Computed values

HSE06+D3 predicts that AgAlI4 in I-42m has a calculated direct gap E<sub>g</sub>^dir of 3.90 eV, a ρ<sub>calc</sub> of 4.85 g/cc and a decomposition energy ΔE<sub>d</sub> (compound minus competing phases) of -30 meV per atom.
HSE06 gives Li<sub>2</sub>PbO<sub>3</sub> in No. 15 a calculated direct gap E<sub>g</sub>^dir of 2.53 eV.
HSE06 gives Ba<sub>2</sub>SbH in No. 129 a calculated direct gap E<sub>g</sub>^dir of 1.19 eV.
HSE06 gives CaGeCl<sub>4</sub> in No. 13 a calculated direct gap E<sub>g</sub>^dir of 4.31 eV.
HSE06 predicts that brannerite-type MgV<sub>2</sub>O<sub>6</sub> has a calculated direct gap E<sub>g</sub>^dir of 4.15 eV.
HSE06+D3 predicts that PbGe<sub>3</sub>O<sub>6</sub> in No. 147 has a calculated direct gap E<sub>g</sub>^dir of 3.65 eV, a ρ<sub>calc</sub> of 6.20 g/cc and a decomposition energy ΔE<sub>d</sub> (compound minus competing phases) of 93 meV per atom.
HSE06 gives LiAs in No. 14 a calculated direct gap E<sub>g</sub>^dir of 1.24 eV.
HSE06 predicts that LaLuO3 in R3c has a calculated direct gap E<sub>g</sub>^dir of 5.85 eV. Measurements on LaLuO3 (Pnma) find an optical gap of 5.6 eV (at an unstated temperature, on a single crystal).